Calculated properties

We ran r²SCANh on CaSiN2 in Pbca and found that its lattice parameter along the a axis is 5.112 Å, its unit-cell parameter b is 10.178 Å and its c is 14.762 Å. As measured, it has a = 5.123, b = 10.207, c = 14.823 Å (150 K, diffraction, on the paper's own axes).

When NiDySb in F4̄3m, cubic is calculated with DFT (PBE), the lattice parameter along the a axis is 6.354 Å. In the lab, it shows a = 6.308 Å (diffraction).

We ran RPBE on cubic Co₃O₄ and found that its lattice parameter along the a axis is 8.184 Å. As measured, it has a = 8.065 Å (spinel, neutron diffraction).

When GaLiO₂ in Pna2₁, orthorhombic is calculated with optB88-vdW, the lattice parameter along the a axis is 5.435 Å, the unit-cell parameter b is 6.385 Å and the c is 5.057 Å. When it is measured, a = 5.402, b = 6.372, c = 5.007 Å (orthorhombic wurtzite-like, 300 K, Pna21 setting, on the paper's own axes).

We ran BEEF-vdW on alpha-WB and found that its lattice parameter along the a axis is 3.144 Å and its c is 16.976 Å. As measured, it has a = 3.115, c = 16.93 Å (α, MoB type).

When double perovskite TaYbBa₂O₆ is calculated with DFT (PBEsol), the lattice parameter along the a axis is 8.362 Å. Experiment gives it a = 8.39 Å (diffraction).

When Tl₆SeI₄ in P4/mnc, tetragonal is calculated with r²SCAN0, the lattice parameter along the a axis is 9.328 Å and the c is 9.926 Å. When Tl6SeI4 (P4/mnc) is measured, a = 9.18, c = 9.68 Å.

We ran B3LYP on L12 FePd3 in Pm-3m and found that its lattice parameter along the a axis is 3.934 Å. In experiments on it, a = 3.854 Å (AuCu3 type, 296 K, partially ordered, 12% Pd on Fe sites, X-ray powder diffraction).

We ran r²SCAN+D3 on B2 MgAg in Pm-3m and found that its lattice parameter along the a axis is 3.274 Å. Experimentally, MgAg (Pm-3m) has a = 3.311 Å (diffraction).

We ran hybrid DFT (HSE06) on Ir3Ge7-type Mo₃Sb₇ and found that its lattice parameter along the a axis is 9.544 Å. When Mo3Sb7 (Im-3m) is measured, a = 9.569 Å (cubic Ir3Ge7-type, 300 K, powder X-ray diffraction).

When rock-salt HfN in Fm3̄m, cubic is calculated with DFT (r2SCAN), the lattice parameter along the a axis is 4.519 Å. Experimentally, HfN (Fm-3m) has a = 4.525 Å (rock-salt).

We ran LAK on C40 NbSi₂ and found that its lattice parameter along the a axis is 4.823 Å and its c is 6.598 Å. In experiments on it, a = 4.795, c = 6.589 Å (CrSi2 type).

When K2Mo3O10 in C2/c is calculated with RPBE (remark: it relaxed far from the starting structure), the lattice parameter along the a axis is 14.456 Å, the unit-cell parameter b is 9.082 Å, the c is 9.027 Å and the unit cell parameter beta is 97.95 °.

We ran BEEF-vdW on FeB-type HfSi and found that its lattice parameter along the a axis is 6.894 Å, its unit-cell parameter b is 3.782 Å and its c is 5.243 Å. Experimentally, it has a = 6.889, b = 3.772, c = 5.223 Å (diffraction, on the paper's own axes).

When Hf2SnC MAX phase in P63/mmc is calculated with PBE0, the lattice parameter along the a axis is 3.316 Å and the c is 14.519 Å. Experimentally, it has a = 3.3, c = 14.4 Å.

We ran DFT (PBEsol) on garnet-type Al₂Co₃Si₃O₁₂ and found that its lattice parameter along the a axis is 11.416 Å. Experimentally, it has a = 11.459 Å (diffraction).

We ran vdW-DF3-opt2 on YbNaS₂ in R3̄m, rhombohedral and found that its lattice parameter along the a axis is 3.911 Å and its c is 19.687 Å. In the lab, YbNaS2 (R-3m) shows a = 3.901, c = 19.736 Å (293 K, diffraction).

We ran r²SCAN+D4 on spinel Fe₂CdO₄ in Fd3̄m, cubic and found that its lattice parameter along the a axis is 8.688 Å. In the lab, it shows a = 8.69 Å (cF56).

We ran r²SCANh on Sr2CuO2Br2 in I4/mmm and found that its lattice parameter along the a axis is 3.971 Å and its c is 17.977 Å. When it is measured, a = 3.991, c = 17.136 Å (diffraction).

When CsCl-type AgY is calculated with LAK, the lattice parameter along the a axis is 3.709 Å. When it is measured, a = 3.619 Å (300 K).

We ran PBE0 on β-SrCN2 in R-3m and found that its lattice parameter along the a axis is 3.983 Å and its c is 15.055 Å. In the lab, SrCN2 (R-3m) shows a = 3.973, c = 15.028 Å (293 K, diffraction).

When tolbachite (CuCl₂) is calculated with vdW-DF-cx, the lattice parameter along the a axis is 6.814 Å, the unit-cell parameter b is 3.282 Å, the c is 6.679 Å and the unit cell parameter beta is 120.16 °. Experiment gives CuCl2 (C2/m) a = 6.897, b = 3.296, c = 6.816 Å (monoclinic layered, 293 K, x-ray powder diffraction, on the paper's own axes).

When Lu in P6₃/mmc, hexagonal is calculated with optB88-vdW, the lattice parameter along the a axis is 3.473 Å and the c is 5.389 Å. As measured, it has a = 3.505, c = 5.549 Å (hcp, 297 K).

We ran HSEsol on dolomite CaMgC₂O₆ and found that its lattice parameter along the a axis is 4.777 Å and its c is 15.843 Å. In experiments on CaMgC2O6 (R-3), a = 4.808, c = 16.01 Å (dolomite, 299 K, X-ray diffraction).

We ran AM05 on L21 GaVNi₂ and found that its lattice parameter along the a axis is 5.720 Å. When it is measured, a = 5.806 Å (diffraction).

We ran rev-vdW-DF2 on Be2SiO4 in R-3 and found that its lattice parameter along the a axis is 12.534 Å and its c is 8.292 Å. Measurements on Be2SiO4 (R-3) find a = 12.472, c = 8.253 Å.

When inverse spinel NiFe2O4 in Imma is calculated with DFT (r2SCAN), the lattice parameter along the a axis is 5.887 Å, the unit-cell parameter b is 5.886 Å and the c is 8.257 Å.

When B20 OsSi is calculated with revPBE+D3, the lattice parameter along the a axis is 4.711 Å. As measured, OsSi (P213) has a = 4.727 Å (experimental value quoted from Göransson et al.).

When CsCl-type CsI is calculated with LAK, the lattice parameter along the a axis is 4.620 Å. Experiment gives it a = 4.558 Å (CsCl type).

When defect chalcopyrite In₂HgTe₄ is calculated with revPBE, the lattice parameter along the a axis is 6.527 Å and the c is 12.861 Å. As measured, In2HgTe4 (I-4) has a = 6.186, c = 12.37 Å (defect chalcopyrite, 298 K, structure assignment marked uncertain).

We ran vdW-DF2 on UB₂ in P6/mmm, hexagonal and found that its lattice parameter along the a axis is 3.161 Å and its c is 4.158 Å. In experiments on it, a = 3.13, c = 3.99 Å (AlB2 type).

We ran AM05 on KSi₂P₃ in C2/c, monoclinic and found that its lattice parameter along the a axis is 10.129 Å, its unit-cell parameter b is 10.128 Å, its c is 21.211 Å and its unit cell parameter beta is 96.85 °.